trigonal BaCa₂Sb₂ (barium calcium antimonide) (P3̄m1), (112̄0) surface, 7.6 Å thick / HSE06@PBE / calculated band gap 1.49 eV
orthorhombic SnGeSi₄ (Imm2), (0 1 0) surface, hydrogen-terminated film, 4.0 Å thick / LDA / calculated band gap 1.45 eV
HgZnS2 (P3m1), (11-20) surface, 7.9 Å film / PBEsol / calculated band gap 1.55 eV
AlB2P3 (P3m1) / HSEsol / calculated band gap 0.84 eV
Cu2O (Pn-3m), (111) surface, 7.5 Å film / HSE06 / calculated band gap 1.88 eV [experiment: bulk Cu2O (Pn-3m): band gap = 2.2 eV (direct)]
monoclinic BaPbSn₂F₈ (barium lead tin fluoride) (C2/m), sheet, layer number N = 1 / HSE06@PBE / calculated band gap 5.43 eV
rhombohedral CdZnSeTe (R3m), (112̄0) surface, 6.4 Å thick / HSE06@PBE / calculated band gap 2.31 eV
CuPt-ordered In2PAs (R3m), (11-20) surface, 8.5 Å film / HSE06@PBE / calculated band gap 1.65 eV
Cs2SnCl2I4 (I4/mmm) / HSE06@PBE / calculated band gap 1.17 eV
SiGe5C6 (P31m), (10-10) surface, 14.3 Å film / HSE06 / calculated band gap 0.70 eV
orthorhombic RbAlO₂ (rubidium aluminum oxide) (Pna2₁), (0 1 0) surface, 11.9 Å thick / HSE06@PBE / calculated band gap 4.39 eV
fcc Yb (Fm-3m), (001) surface, 5.4 Å film / HSE06 (remark: 4f levels left out) / calculated band gap 0.00 eV [experiment: bulk Yb (Fm-3m): band gap = 0 eV (a metal, no gap)]
orthorhombic InI (indium iodide) (Cmcm), sheet, layer number N = 1 / r2SCAN / calculated band gap 2.59 eV
hexagonal AgAuIn₂O₄ (silver gold indium oxide) (P6̄m2) / PBE+D3 / calculated band gap 0.00 eV
trigonal ordered Ga₀.₅Al₀.₅N (P3m1), (112̄0) surface, 7.9 Å thick / HSE06@PBE / calculated band gap 3.41 eV
monoclinic HgZn₂O₃ (mercury zinc oxide) (Cm) / PBEsol (remark: doubtful: the gap is so narrow that the bands may be crossed or inverted) / calculated band gap 0.06 eV
Re3N (P-6m2), (11-20) surface, 7.0 Å film / r2SCAN / calculated band gap 0.00 eV
Ir2PdNiSi4 (Pm) / PBE / calculated band gap 0.00 eV
hexagonal GeO₂, (0001) surface, 5.7 Å thick / HSE06@PBE / calculated band gap 3.85 eV [experiment: bulk GeO2 (hexagonal, quartz type, P3121): band gap = 6.6 eV]
rhombohedral ZnSiO₃ (R32) / PBE / calculated band gap 2.96 eV
hexagonal TiP (titanium phosphide) (P6₃/mmc), (112̄0) surface, 8.6 Å thick / LDA / calculated band gap 0.00 eV
triclinic BiSbP₂O₁₀ (P1̄) / HSE06 / calculated band gap 2.73 eV
orthorhombic TaTiSi₂ (tantalum titanium silicide) (Cmmm), (0 1 0) surface, 11.1 Å thick / PBE / calculated band gap 0.00 eV
rhombohedral In₄AlP₃Sb₂ (R3m), (0 1 0) surface, 6.4 Å thick / PBEsol / calculated band gap 0.38 eV
orthorhombic ordered Zr₀.₅Ti₀.₅O₂ (Pmmm) / PBEsol+U / calculated band gap 2.20 eV [experiment: Zr0.5Ti0.5O2 (alloy, Pbcn): band gap = 3.65 eV (diffuse reflectance at room temperature)]
H4CdZnO4 (P2/m), sheet, 2 layers / rev-vdW-DF2 / calculated band gap 1.97 eV
cubic RbF (rubidium fluoride) (Fm3̄m), (0 0 1) surface, 16.4 Å thick / HSE06@PBE / calculated band gap 6.80 eV [experiment: bulk RbF (Fm-3m): band gap = 10.0 eV (approximate value)]
orthorhombic HfSnO₄ (hafnium tin oxide) (Cmmm), (0 1 0) surface, 10.4 Å thick / PBEsol / calculated band gap 1.02 eV
zinc-blende GaP / HSE06@PBE / calculated band gap 2.26 eV [experiment: band gap = 2.24 eV (sphalerite, 298 K)]
CaSi₂ (calcium silicide), (11-20) film, about 10 Å thick, with strontium in place of the outermost calcium / PBE / calculated band gap 0.00 eV
monoclinic HfZrTa₄Nb₆N₁₂ (Cm) / PBEsol / calculated band gap 0.00 eV
trigonal Re₂Cr intermetallic (P3̄m1), (0001) surface, 13.1 Å thick / PBEsol (remark: doubtful) / calculated band gap 0.00 eV